First-principles data

When cubic tin(II) telluride is calculated with HSEsol, the calculated energy band gap is 0.22 eV. Experiment gives it a band gap of 0.18 eV (NaCl type, at L). When a (100) slab of ordered W₀.₅Mo₀.₅ (Cmmm, #65) (t_film = 9.4 Å) is calculated with optB86b-vdW, the near-Fermi-level density of states (DOS, window half-width ≈ 0.2 eV) is 0.999 states/eV per atom. When a neutral N vacancy defect (Vac_N) (next to 4 In and 2 Y) in YIn₃N₄ (Pm-3m, #221) (32-atom simulation cell) is calculated with DFT (LDA), the near-Fermi-level density of states (DOS, window half-width ≈ 0.4 eV) is 0.137 states/eV per atom. When C54 titanium disilicide (Fddd, #70) is calculated with DFT-PBEsol (remark: doubtful: it includes the strain energy of another functional's geometry), the E_f is -0.66 eV/atom. In experiments on it, the formation enthalpy is -170.9 kJ/mol (powder, high-temperature calorimetry). We ran DFT (r2SCAN) on a (0001) slab of alpha-quartz-type beryllium fluoride (t_film = 10.4 Å) and found that its avg. NN distance rNN is 1.507 angstrom, its extent of the slab's atomic coordinates along the surface normal is 9.498 angstrom and its minimum distance between any two atoms is 1.401 angstrom. When a (001) slab of SrMgO₂ (Pnma, #62) (t_film = 16.3 Å) is calculated with DFT-PBEsol, the ionization energy is 5.53 eV. When a slab model of the (110) surface of NaBi (~12 Å slab cut parallel to {100} of the cubic parent structure, with Li occupying the outermost Na sites) is calculated with WC (remark: doubtful), the near-Fermi-level density of states (DOS, window half-width ≈ 0.2 eV) is 0.611 states/eV per atom. We ran RPBE on CoPt₂NiAl₄ (Amm2, #38) (+1.5% biaxial strain in the (001) plane, indexed on the ordered cell) (remark: doubtful: a missing or small moment may come from starting with too little spin, or none) and found that its near-Fermi-level density of states (DOS, window half-width ≈ 0.4 eV) is 0.494 states/eV per atom. We ran DFT-PBE on ordered Sc₀.₆Al₀.₄N (C2/m, #12) (remark: doubtful) and found that its conduction-band effective mass is 0.32 m₀. We ran DFT (LDA) on a two-dimensional (2D) nanosheet of ordered AlTe₀.₅Se₀.₅ (R3m, #160) (1L) (remark: doubtful) and found that its ionization energy is 5.35 eV. When a (001) slab of yttrium dodecaboride (Fm-3m, #225) (t_film = 3.7 Å) is calculated with DFT-PBEsol, the calculated energy band gap is 0.00 eV. In experiments on bulk YB12 (Fm-3m), the band gap is 0 eV (a metal, no gap). We ran DFT (LDA) on CoRu (P4/mmm, #123) and found that its near-Fermi-level density of states (DOS, window half-width ≈ 0.2 eV) is 1.471 states/eV per atom and its mean Fermi speed is 3.897 10⁵ m/s. When a sheet of Hf4Se3S5 (Cm) (2 layers) is calculated with DFT (LDA), the E_vac − E_CBM is 5.45 eV. When a (11-20) slab of SrIn₂SbP (P6₃mc, #186) (t_film = 6.6 Å) is calculated with DFT-PBEsol, the workfunction is 3.98 eV. We ran DFT (LDA) on a sheet of SnGeSSe (Pmc21) (1 layer) and found that its E_f is -0.20 eV/atom. We ran DFT (LDA) on a (110) slab of chalcopyrite zinc tin phosphide (t_film = 5.9 Å) and found that its surface formation energy is 0.95 J m-2. We ran PBE+D3(BJ) on HfTaSe₂Te₂ (Pm, #6) and found that its lattice parameter along the a axis is 6.329 angstrom, its b is 3.646 angstrom, its lattice parameter c is 6.356 angstrom, its density ρ is 8.747 g/cm³, its avg. NN distance rNN is 2.680 angstrom and its β (conventional cell) is 90.03 °. When neutral B in an interstitial position (Bᵢ) in Ta₄Co₂N (Fd-3m, #227) (supercell size: 28 atoms, reference: pure elements) is calculated with SevenNet-0 (machine-learned potential), the formation energy E_f is 0.16 eV. We ran r2SCAN+D3(BJ) on a Si dopant on a Ga site (Si_Ga) (site 4 of 4) in ordered GaTe₀.₇₅S₀.₂₅ (P1, #1) (1/16 substitution) and found that its lattice parameter along the a axis is 3.967 angstrom, its b is 6.812 angstrom, its lattice parameter c is 8.613 angstrom, its mean distance between the dopant and its 4 nearest neighbours is 2.529 angstrom and its atomic volume change ΔΩ/Ω0 is -0.371 %. When a (010) slab of ordered PdGe₀.₅Si₀.₅ (Pmc2₁, #26) (t_film = 18.8 Å) is calculated with DFT-PBE, the near-Fermi-level density of states (DOS, window half-width ≈ 0.2 eV) is 0.396 states/eV per atom. We ran DFT (r2SCAN) on a neutral Sc vacancy defect (Vac_Sc) in rock-salt scandium arsenide (Fm-3m, #225) (32-atom cell, Sc-rich growth conditions) and found that its formation energy E_f is 5.81 eV. We ran DFT-PBEsol on a Sb dopant on a Ti site (Sb_Ti) in ordered Hf₀.₅Ti₀.₅O₂ (Pmn2₁, #31) (1/4 substitution) and found that its lattice parameter along the a axis is 3.886 angstrom, its b is 6.089 angstrom, its lattice parameter c is 9.539 angstrom, its mean distance between the dopant and its 5 nearest neighbours is 2.059 angstrom and its atomic volume change ΔΩ/Ω0 is 0.871 %. We ran SevenNet-0 (machine-learned potential) on a neutral Hf-on-Zr antisite (Hf_Zr) in ordered Hf₀.₂₅Ti₀.₂₅Zr₀.₅O₂ (P-42m, #111) (supercell size: 24 atoms, reference: pure elements) and found that its formation energy E_f is -0.59 eV. We ran PET-OMat-S (machine-learned potential) on a (110) slab of Ru₂HgSi (P4/mmm, #123) (t_film = 4.1 Å) and found that its surface formation energy is 1.54 J m-2. We ran DFT-PBE on a Bi dopant on a Ta site (Bi_Ta) in ordered Ta₀.₅Nb₀.₅C (P-6m2, #187) (1/8 substitution) and found that its near-Fermi-level density of states (DOS, window half-width ≈ 0.4 eV) is 0.321 states/eV per atom. When Ga5Al2Sb7 (Imm2) is calculated with LAK, the calculated max. energy gap near EF is 0.993 eV and the calculated energy separation between the highest filled and lowest empty states is 0.993 eV. When CuAu-ordered GaP₀.₅As₀.₅ is calculated with GFN1-xTB (tight binding), the GH is 33.52 GPa, the Young's modulus E in the Hill approximation is 85.38 GPa, the stiffness matrix element C11 is 114.3 GPa, the stiffness matrix element C12 is 28.74 GPa, the stiffness matrix element C13 is 46.20 GPa and the stiffness matrix element C33 is 95.02 GPa. We ran DFT (r2SCAN) on a Mo dopant on a Ta site (Mo_Ta) in Ba₄Ta₂O₉ (P6₃/m, #176) (1/4 substitution) and found that its net magnetic moment of the simulation cell (spin only) is 1 μB and its highest spin magnetic moment among all atomic sites is 0.412 μB. We ran r2SCAN+rVV10 on a two-dimensional (2D) nanosheet of epsilon-molybdenum(VI) oxide (2-layer slab) and found that its ionization energy is 8.84 eV. In the lab, MoO3 (Pnma) shows an ionisation energy of 9.5 eV. When Y2Sc4In2CN7 (Cm) (close pair) is calculated with DFT-PBE (remark: doubtful: the moment doesn't fit the electron count, so bands are partly filled on this k-mesh), the net magnetic moment of the simulation cell (spin only) is 1.113 μB and the highest spin magnetic moment among all atomic sites is 0.339 μB. When a neutral Hf vacancy defect (Vac_Hf) in ordered Hf₀.₅Zr₀.₅O₂ (P-4m2, #115) (24-atom simulation cell) is calculated with DFT-PBEsol, the net magnetic moment of the simulation cell (spin only) is 4 μB and the highest spin magnetic moment among all atomic sites is 0.756 μB. We ran DFT (LDA) on a two-dimensional (2D) nanosheet of ordered Sn₀.₅Ge₀.₅Bi₂Te₄ (C2/m, #12) (2-layer slab) and found that its calculated lowest direct bandgap is 0.492 eV.